Computed values

Task: estimate the HSE06 result for KZrF5 (space group P-1).
Answer: theoretical least direct gap 8.10 eV and theoretical band gap with spin-orbit coupling 8.10 eV

Task: estimate the HSE06 result for Tl5InCl6 (space group C2/m).
Answer: theoretical least direct gap 2.67 eV, theoretical band gap with spin-orbit coupling 2.49 eV and theoretical least direct gap with spin-orbit coupling 2.49 eV

Q: What does HSE06 give for K2ZnMnF6 (space group Fm-3m)?
A: The theoretical least direct gap is 4.61 eV.

Q: What does HSE06 give for Cr2PrKO8 (space group P-3m1, trigonal) (remark: 4f levels left out)?
A: The theoretical least direct gap is 4.10 eV.

Q: What does HSE06 give for Be2CdK2S4 (space group C2/m, monoclinic)?
A: The theoretical least direct gap is 3.38 eV and the theoretical band gap with spin-orbit coupling is 3.36 eV.

Q: What does HSE06 give for TiI2Cl (space group Cmcm, orthorhombic)?
A: The theoretical least direct gap is 2.36 eV and the theoretical band gap with spin-orbit coupling is 2.18 eV.

Q: What does HSE06 give for Ca2CN2F2 (space group P-3m1, trigonal)?
A: The theoretical least direct gap is 5.39 eV and the theoretical band gap with spin-orbit coupling is 5.38 eV.

Q: What does r2SCAN give for NaRaCuF6 (space group P312)?
A: The theoretical least direct gap is 2.25 eV and the theoretical band gap with spin-orbit coupling is 2.19 eV.

Task: estimate the HSE06 result for MnTl3Cl5 (space group I4/mcm, tetragonal).
Answer: theoretical least direct gap 3.92 eV and theoretical band gap with spin-orbit coupling 3.66 eV

Task: estimate the HSE06 result for SrCa2Ti2O7 (space group P42/mnm).
Answer: theoretical least direct gap 3.57 eV and theoretical band gap with spin-orbit coupling 3.57 eV

Q: What does HSE06 give for CrCoTe2 (space group P2_1/c, monoclinic)?
A: The theoretical least direct gap is 0.40 eV.

Q: What does HSE06 give for Sn2PdAgF11 (space group C2/m, monoclinic)?
A: The theoretical least direct gap is 2.60 eV.

Q: What does HSE06 give for In4P6S18 (space group P2_1/c, monoclinic)?
A: The theoretical least direct gap is 2.62 eV and the theoretical band gap with spin-orbit coupling is 2.55 eV.

Q: What does HSE06 give for VBaN2 (space group Cmce, orthorhombic)?
A: The theoretical least direct gap is 1.31 eV and the theoretical band gap with spin-orbit coupling is 1.19 eV.

Q: What does HSE06 give for TiBi3K3S8 (space group R-3m, rhombohedral)?
A: The theoretical least direct gap is 2.01 eV, the theoretical band gap with spin-orbit coupling is 1.82 eV and the theoretical least direct gap with spin-orbit coupling is 1.82 eV.

Q: What does HSE06 give for ScSr2TlO5 (space group Ima2, orthorhombic)?
A: The theoretical least direct gap is 2.38 eV, the theoretical band gap with spin-orbit coupling is 2.41 eV and the theoretical least direct gap with spin-orbit coupling is 2.41 eV.

Q: What does HSE06 give for Ti3La4O12 (space group P-1, triclinic)?
A: The theoretical least direct gap is 4.98 eV and the theoretical band gap with spin-orbit coupling is 4.85 eV.
Experimentally, Ti3La4O12 (R-3) has a band gap of 3.9 eV (powder, diffuse reflectance) and an optical gap of 3.9 eV (at an unstated temperature, from a diffuse-reflectance Tauc plot, on a powder).

Q: What does r2SCAN+U+rVV10 give for VRbSbI6 (space group P312, trigonal)?
A: The theoretical least direct gap is 2.28 eV and the theoretical band gap with spin-orbit coupling is 1.96 eV.

Q: What does HSE06 give for RbH2Cl3 (space group C2/c, monoclinic)?
A: The theoretical least direct gap is 6.79 eV and the theoretical band gap with spin-orbit coupling is 6.78 eV.

Q: What does GW (G0W0 from r2SCAN) give for Al2MgO4 spinel (space group Fd-3m, cubic)?
A: The theoretical least direct gap is 8.74 eV, the quasiparticle weight at valence top is 0.82 and the quasiparticle weight at conduction bottom is 0.87.

Q: What does r2SCAN+rVV10 give for Y2Ag2TeSe3 (space group Cm)?
A: The theoretical least direct gap is 1.08 eV and the theoretical band gap with spin-orbit coupling is 1.05 eV.

Q: What does HSE06 give for CrHg3O2F6 (space group R-3m, rhombohedral)?
A: The theoretical least direct gap is 1.14 eV and the theoretical band gap with spin-orbit coupling is 1.14 eV.

Q: What does HSE06 give for Pr4O3Br4 (space group Pmm2, orthorhombic) (remark: 4f levels left out)?
A: The theoretical least direct gap is 1.77 eV.

Q: What does HSE06 give for Mg2SbO6As (space group Cmcm, orthorhombic)?
A: The theoretical least direct gap is 4.39 eV, the theoretical band gap with spin-orbit coupling is 4.36 eV and the theoretical least direct gap with spin-orbit coupling is 4.37 eV.